* Sr$_2$N (strontium subnitride) (R-3m): Meep, on r2SCAN+rVV10 wire-grid extinction ratio at 365 nm 10.5 dB, wire-grid transmittance at 365 nm 64 %
* rhombohedral germanium selenide: HSE06 hybrid DFT calculated least direct gap 0.69 eV, calculated band gap with spin-orbit coupling 0.60 eV [expt.: GeSe (orthorhombic layered, Pnma): smallest direct gap = 1.21 eV (300 K, photoreflectance); GeSe (orthorhombic, Pnma): band gap = 1.16 eV]
* intermetallic TaPd$_5$ (Cmmm): r2SCAN meta-GGA volume 15 Å³ per atom
* sodium indium oxide (Na$_3$InO$_3$) (P2$_1$/c): TASK calculated excess of the least direct gap over the band gap in TASK 0.00 eV
* NdSb3Te6 (P21/m), (100) surface: r2SCAN+rVV10 surface energy 0.3 J/m²
* intermetallic YNiGa$_4$ (Cmcm): phonons alone in r2SCAN, at 300 K mean free path of electrons at 300 K in r2SCAN, with any correction for spin-orbit coupling 7.8 nm, phonon-limited resistivity at 300 K 21.82 μΩ cm
* Zr2Si (I4/mcm), (101) surface: r2SCAN+rVV10 surface energy 2.3 J/m²
* aluminum hafnium nitride (AlHf$_4$N$_3$) (P6$_3$/mmc): DFT (PBEsol) shear modulus 132 GPa, Young's modulus 327 GPa
* Ga$_2$MgSiN$_4$ (I-42m): DD-r2SCANH with spin-orbit coupling calculated band gap 5.0 eV
* Ta6Fe7 (R-3m): r2SCAN+rVV10 net magnetic moment 0.0 μB per atom
* radium manganese phosphide (RaMn$_2$P$_2$) (I4/mmm): Boltzmann equation in r2SCAN (remark: without scattering by spins) mean lattice thermal conductivity in r2SCAN at 300 K 5.35 W/(m K)
* NiAs$_2$O$_4$ (P4$_2$/mbc): HSE06 hybrid DFT calculated band gap 4.0 eV
* TaRu2Be (Fm-3m): Eliashberg theory (on r2SCAN's linear response, with PBEsol's spin-orbit correction) Sommerfeld coefficient γ in r2SCAN, with any correction for spin-orbit coupling 12.59 mJ/(mol K²), superconducting temperature by anisotropic Eliashberg theory in r2SCAN, with any correction for spin-orbit coupling 2.6 K, electron-phonon coupling λ in r2SCAN, with any correction for spin-orbit coupling 0.54, superconducting temperature by isotropic Eliashberg theory in r2SCAN, with any correction for spin-orbit coupling 2.0 K, London penetration depth without defects in r2SCAN, with any correction for spin-orbit coupling 48 nm, coherence length without defects in r2SCAN, with any correction for spin-orbit coupling 175 nm
* thorium bismuth arsenide (Th$_3$Bi$_2$As) (P-3m1): r2SCAN, intrinsic part, bands filled at 300 K spin Hall conductivity in r2SCAN with the spin along its own flow 191 ħ/e S/cm, spin Hall conductivity in r2SCAN -28 ħ/e S/cm
* MnP-type palladium monosilicide (Pnma): r2SCAN meta-GGA shear modulus 67 GPa, Young's modulus 176 GPa
* calcium cerium thorium nitride (CaCe$_2$ThN$_4$) (I4/mmm): r2SCAN meta-GGA bulk modulus 122 GPa
* Y2VO4(AsO4) (I-4m2): Boltzmann equation in the hybrid HSE06 share of the lattice thermal conductivity that is tunnelling between modes at 300 K by the Boltzmann equation in HSE06 4.84 %, ratio of the best direction's lattice thermal conductivity to the worst's at 300 K by the Boltzmann equation in HSE06 1.43, lattice thermal conductivity in its worst direction at 300 K by the Boltzmann equation in HSE06 7.75 W/(m K), mean width of the phonons, as a share of their frequency, at 300 K by the Boltzmann equation in HSE06 1.60 %, mean lattice thermal conductivity in HSE06 at 300 K 8.85 W/(m K)
* MoErO$_4$Br(-111) slab (P-1): r2SCAN meta-GGA surface energy 0.5 J/m²
* titanium silver carbide (Ti$_2$AgC) (P6$_3$/mmc): r2SCAN meta-GGA formation energy -0.5 eV per atom
* Ca4Al2Si2O11 (C2/c): r2SCAN+rVV10 volume 11 Å³ per atom
* bismuth aluminum oxide (Bi$_2$Al$_4$O$_9$) (Pbam), gap: G0W0, wavelength: 248, period: 100, width: 30, height: 150: Meep, on r2SCAN with the gap of G0W0 from r2SCAN wire-grid extinction ratio at 248 nm 0.2 dB, wire-grid transmittance at 248 nm 99 %
* SrY$_2$O$_4$ (strontium yttrium oxide) (Pnma): r2SCAN meta-GGA lattice thermal conductivity along a at 300 K by the Boltzmann equation in r2SCAN 3.14 W/(m K), lattice thermal conductivity along b at 300 K by the Boltzmann equation in r2SCAN 7.17 W/(m K), lattice thermal conductivity along c at 300 K by the Boltzmann equation in r2SCAN 2.93 W/(m K), free path beyond which half of the heat is carried at 300 K by the Boltzmann equation in r2SCAN 20.0 nm, mean lattice thermal conductivity with one isotope of each element at 300 K by the Boltzmann equation in r2SCAN 4.42 W/(m K), share of the heat-carrying phonons' scattering that is by four-phonon collisions at 300 K by the Boltzmann equation in r2SCAN 10.8 % [expt.: thermal conductivity = 7.6 W/(m K) (polycrystal, 300 K, 98.8% dense, laser flash), thermal conductivity = 7.6 W/(m K) (polycrystal, 99% dense, 300 K, laser flash with DSC heat capacity)]
* intermetallic Na$_3$Cd$_2$In$_9$(001) slab (Immm): r2SCAN+rVV10 work function 3.6 eV
* MgSb2O6 (P-31m): r2SCAN meta-GGA volume 12 Å³ per atom [expt.: MgSb2O6 (P42/mnm): volume = 10.97 Å³/atom (diffraction)]
* magnesium niobium oxide (Mg$_3$Nb$_2$O$_8$) (C2/m): r2SCAN meta-GGA bulk modulus 118 GPa
* cementite-type Pd$_3$Si: r2SCAN meta-GGA formation energy -0.6 eV per atom [expt.: formation enthalpy = -253 kJ/mol (298 K)]
* Bi2SiSe4 (R3m): r2SCAN+rVV10 (remark: without spin-orbit coupling) calculated band gap 0.3 eV
* BaSbO$_2$Cl (Cmcm): r2SCANh net magnetic moment 0.0 μB per atom
* As3Se2 (R-3m): r2SCAN meta-GGA resistivity at 300 K of a square wire 8 nm wide in r2SCAN, with any correction for spin-orbit coupling 81.0 μΩ cm, Drude lifetime of the electrons at 300 K in r2SCAN, with any correction for spin-orbit coupling 7.5 fs, phonon-limited resistivity at 77 K by Ziman's formula in r2SCAN, with any correction for spin-orbit coupling 13.77 μΩ cm, plasma energy in r2SCAN, with any correction for spin-orbit coupling 3.09 eV, rise of the phonon-limited resistivity with temperature at 300 K in r2SCAN, with any correction for spin-orbit coupling 0.347 % per K, ratio of the highest to the lowest resistivity by direction 1.96
* Th$_5$CSb$_3$ (P6$_3$/mcm): r2SCAN meta-GGA volume 27 Å³ per atom
* intermetallic SrPd$_8$Cu$_4$(001) slab (I4/mmm): r2SCAN meta-GGA surface energy 1.5 J/m²
* silver bismuth oxide (Ag$_4$Bi$_2$O$_5$) (Pnna): a photodiode's simulation (drift-diffusion, with HSE06's gap and AMSET on r2SCAN's bands) photodiode bandwidth 0.35 GHz, bandwidth-efficiency product 0.35 GHz, saturation current density 27.3 A/cm², quantum efficiency at 248 nm 100 %